Simulation summary

r²SCAN+SOC predicts that substitutional N on the C site (N_C) (next to 4 Si) in Ta2TiSi2C5 (P3m1) (1 out of 15) has a substitution energy of -0.9 eV. WC gives a neutral Sc monovacancy (V_Sc) in Sc2SbBi (R-3m) (28-site supercell) a near-Fermi-level density of states (DOS, window half-width ≈ 0.4 eV) of 0.339 states/eV per atom. TPSS gives InGa2BNP3 (P1) (remark: doubtful: it includes the strain energy of another functional's geometry) a heat of formation of -0.2 eV per atom. LDA gives the (110) facet of Cs2Ga2As2O (C2/m) (11.4 Å slab) a VBM depth below vacuum of 3.0 eV. MACE-MPA-0 (machine-learned potential) predicts that neutral Li in an interstitial position (Li_i) in Zn5Se4Te (Imm2) (30-atom host supercell, chemical potentials taken from the elemental phases) has a defect formation energy of -0.3 eV. r2SCAN predicts that Ru3PtAl4 (Pmmm) has a lattice parameter a of 3.039 Å, a lattice parameter b of 4.198 Å and a lattice constant c of 8.421 Å. PBEsol+D3(BJ) predicts that a 2D sheet of ε-InSe (2L) has a conduction band minimum below the vacuum level of 4.6 eV. Measurements on InSe (layered, R3m) find an electron affinity of 4.45 eV (few layers). r2SCAN gives KN3 (R-3m) a direction-averaged hole mass m_h (harmonic mean) of 2.340 m_0. r²SCAN+SOC predicts that the (110) surface of RhIn2 (Fm-3m) (11.1 Å film) has a work function φ of 4.3 eV. r2SCAN predicts that the (001) facet of Ti2Au (I4/mmm) (16.7 Å slab) has a near-Fermi-level density of states (DOS, window half-width ≈ 0.2 eV) of 1.145 states/eV per atom. HSE06 gives Sn3Ge3Se2Te4 (P1) a calculated max. energy gap near E_F of 0.697 eV and a calculated energy gap between occupied and unoccupied states of 0.697 eV. MACE-MPA-0 (machine-learned potential) predicts that Y3NiSn5 (P-62m) (remark: without LO-TO splitting) has a top zone-centre optical mode of 162 1/cm.